DFT results

We ran LDA on TaH [Cccm] and found that its calculated VBM–CBM gap is 0.00 eV.
When Au₂Ti [P4/nmm] is calculated with OFR2, the calculated VBM–CBM gap is 0.00 eV.
We ran r2SCAN on Cs₂FNbO₃ [I4mm] and found that its hole effective mass (harmonic mean over directions) is 1.689 m₀.
When 4H-ZnS [P63mc] (-0.8% uniaxial strain along [0001]) is calculated with r2SCAN, the atomic volume is 19.5 Å³/atom. When unstrained ZnS (4-layer polytype, P63mc) is measured, the volume is 19.81 Å³/atom (diffraction).